{"compound": "tetragonal yttrium orthophosphate", "method": "r2SCAN", "B_0 [GPa]": 149, "experiment": "bulk modulus 149 GPa (zircon, 300 K, synchrotron powder XRD)"}
{"compound": "zinc-blende ZnSe", "space_group": "F-43m", "method": "r2SCAN", "B_0 [GPa]": 65, "experiment": "bulk modulus 62.4 GPa"}
{"compound": "Ti3O4F", "space_group": "C2/m, #12", "method": "r2SCAN", "B_0 [GPa]": 153}
{"compound": "Ba5SiO4Br6", "space_group": "C2/c", "method": "r2SCAN+rVV10", "B_0 [GPa]": 37}
{"compound": "Zn2GaO2N", "space_group": "P63mc, #186", "method": "r2SCAN", "B_0 [GPa]": 166}
{"compound": "TaNb2B4", "space_group": "Immm", "method": "r2SCAN", "B_0 [GPa]": 291}
{"compound": "4H-SrMnO3", "space_group": "P63/mmc", "method": "r2SCAN", "B_0 [GPa]": 142, "experiment": "bulk modulus 115.6 GPa (4-layer polytype, powder, synchrotron XRD in diamond anvil cell)"}
{"compound": "Ba3Te4O11", "space_group": "P-1, #2", "method": "r2SCAN", "B_0 [GPa]": 33}
{"compound": "La3SnO6", "space_group": "R-3, #148", "method": "r2SCAN+rVV10", "B_0 [GPa]": 120}
{"compound": "Ag8ZrTe6", "space_group": "R-3", "method": "r2SCAN+rVV10", "B_0 [GPa]": 40}
{"compound": "NaYZn17", "space_group": "R3m", "method": "r2SCAN", "B_0 [GPa]": 83}
{"compound": "W2FeB2", "space_group": "Immm, #71", "method": "r2SCAN", "B_0 [GPa]": 318}
{"compound": "Sr2PdGa", "space_group": "R3m, #160", "method": "r2SCAN+rVV10", "B_0 [GPa]": 23}
{"compound": "MnMo17N36", "space_group": "Cm, #8", "method": "r2SCAN", "B_0 [GPa]": 342}
{"compound": "Ni3In2O8", "space_group": "C2/m, #12", "method": "r2SCAN", "B_0 [GPa]": 182}
{"compound": "In3AsO7", "space_group": "P21/m, #11", "method": "r2SCAN", "B_0 [GPa]": 188}
{"compound": "Rb3V5O14", "space_group": "P31m", "method": "r2SCAN", "B_0 [GPa]": 42}
{"compound": "alpha-magnesium sulphate", "method": "r2SCAN+rVV10", "B_0 [GPa]": 81, "experiment": "bulk modulus 64.11 GPa (neutron powder diffraction to 6.4 GPa at room temperature)"}
{"compound": "Cd5Te4S", "space_group": "P3m1, #156", "method": "r2SCAN+rVV10", "B_0 [GPa]": 45}
{"compound": "La3NiPt", "space_group": "R3, #146", "method": "r2SCAN", "B_0 [GPa]": 53}
{"compound": "LaRhSn", "space_group": "P-62m, #189", "method": "r2SCAN", "B_0 [GPa]": 100}
{"compound": "NiAsO4", "space_group": "I41md, #109", "method": "r2SCAN", "B_0 [GPa]": 198}
{"compound": "Li6MgNi7O16", "space_group": "P-1, #2", "method": "r2SCAN", "B_0 [GPa]": 116}
{"compound": "YRh4Ge2", "space_group": "Pnma", "method": "r2SCAN", "B_0 [GPa]": 184}